* monoclinic Cd<sub>3</sub>ZnHgSeTe<sub>4</sub> (Pm, #6): DFT-PBEsol volume 32 Å³ per atom
* orthorhombic Sr<sub>3</sub>AsSb (Pmmn, #59): DFT-HSE06 volume 36 Å³ per atom
* Cd2Zn3Hg3S2Te6 (C2): SevenNet-0 (machine-learned potential) volume 31 Å³ per atom
* monoclinic Zr<sub>3</sub>Fe<sub>4</sub>In (C2/m, #12): DFT-HSE06 volume 15 Å³ per atom
* tetragonal LaAgMoWO<sub>8</sub> (I-4, #82): DFT-PBEsol volume 14 Å³ per atom
* monoclinic CaMgTaN<sub>3</sub> (P2<sub>1</sub>/m, #11): PET-MAD-S 1.6 (machine-learned potential) volume 12 Å³ per atom
* tetragonal Nb<sub>8</sub>Rh (I4/mmm, #139): PET-MAD-S 1.6 (machine-learned potential) volume 18 Å³ per atom
* InSbS (Pm): rev-vdW-DF2 volume 31 Å³ per atom
* orthorhombic Cd<sub>2</sub>HgS<sub>2</sub>Se (Cmc2<sub>1</sub>, #36): MACE-MPA-0 (machine-learned potential) volume 28 Å³ per atom
* Cu2ZnCl4 (I-42m): PET-OMat-S (machine-learned potential) volume 23 Å³ per atom
* monoclinic HfTi<sub>2</sub>MoC<sub>2</sub>N<sub>2</sub> (C2, #5): DFT-PBEsol volume 10 Å³ per atom
* orthorhombic Au<sub>4</sub>Cu<sub>2</sub>ZrPbTe<sub>8</sub> (Amm2, #38): r²SCAN+rVV10 volume 30 Å³ per atom
* tetragonal Au<sub>2</sub>AsPO<sub>8</sub> (P-4, #81): vdW-DF3-opt2 volume 13 Å³ per atom
* hcp yttrium (P6<sub>3</sub>/mmc, #194): PET-OMat-S (machine-learned potential) volume 33 Å³ per atom [expt.: volume 33.01 Å³/atom (diffraction)]
* orthorhombic MgGaAlO<sub>4</sub> (Imma, #74): SevenNet-0 (machine-learned potential) volume 10 Å³ per atom
* triclinic AlGa<sub>4</sub>NP<sub>4</sub> (P1, #1): GFN1-xTB (tight binding) volume 20 Å³ per atom